| Compound | Symmetry | System | Functional | Remark | ω_max(Γ) [cm⁻¹] | measured |
|---|---|---|---|---|---|---|
| LiSrCuF6 | P312, No. 149 | - | r²SCAN | without LO-TO splitting | 519 | - |
| FeAl | Imma, No. 74 | under an applied pressure of 2 GPa | HSE | doubtful: it relaxed to a cell whose proportions differ from the given one's by over 8%; without LO-TO splitting | 378 | - |
| Rb2Ag2ThO4 | C2/m, No. 12 | keeping the Rb2Na2ThO4 lattice | r²SCAN | without LO-TO splitting | 540 | - |
| KBrCl2 | R-3m | - | r²SCAN | without LO-TO splitting | 275 | - |
| Si7Ge9 | P3m1 | - | GGA-PBEsol | without LO-TO splitting | 476 | - |
| Ba2CaRuSe6 | I4/m, No. 87 | - | GGA-PBEsol | without LO-TO splitting | 255 | - |
| chalcopyrite ZnGeAs2 | - | - | DFT-LDA | without LO-TO splitting | 275 | highest zone-centre phonon 276 cm⁻¹ (room-temperature micro-Raman) |
| Sr2GeTe2F2 | P-4m2, No. 115 | - | PET-MAD-S 1.6 (machine-learned potential) | without LO-TO splitting | 267 | - |
| Ag5Sn | P-62m, No. 189 | (0001) in-plane biaxial strain of -1% | PET-OMat-S (machine-learned potential) | without LO-TO splitting | 141 | - |
| B8 MgTe | - | - | GGA-PBEsol | without LO-TO splitting | 306 | - |
| Ni2Sn3 | P63/mmc | - | GGA-PBEsol | without LO-TO splitting | 217 | - |
| Sr2ZnO3 | Immm, No. 71 | - | GGA-PBEsol | without LO-TO splitting | 447 | - |
| IrCoNi2Si2 | P4mm, No. 99 | keeping the IrPdNi2Si2 lattice | HSE | without LO-TO splitting | 452 | - |
| Ni5InTe | P4/mmm, No. 123 | - | GGA-PBEsol | without LO-TO splitting | 255 | - |
| InGeTe2 | R-3m | - | HSE | without LO-TO splitting | 150 | - |
| ScZr3C | Pm-3m, No. 221 | keeping the ScZr3O lattice | HSE | without LO-TO splitting | 566 | - |
| Al4P2AsSb | R3m | at 8 GPa | GGA-PBEsol | without LO-TO splitting | 471 | - |
| AgNiP | F-43m, No. 216 | - | GGA-PBEsol | without LO-TO splitting | 281 | - |
| Cu2MgCl4 | P-42m, No. 111 | - | r²SCAN | without LO-TO splitting | 349 | - |
| CuNiGaAl | P4mm | - | SevenNet-l3i5 (machine-learned potential) | doubtful: it relaxed to a cell whose proportions differ from the given one's by over 8%; without LO-TO splitting | 294 | - |
| TlAgSe | P4/nmm | - | r²SCAN | without LO-TO splitting | 143 | - |
| PbO | I4/m, No. 87 | - | GGA-PBEsol | without LO-TO splitting | 504 | - |
| V3In | Pm-3n, No. 223 | - | GGA-PBEsol | without LO-TO splitting | 252 | - |
| Cd3Mg2STe4 | R3m | - | SevenNet-l3i5 (machine-learned potential) | without LO-TO splitting | 322 | - |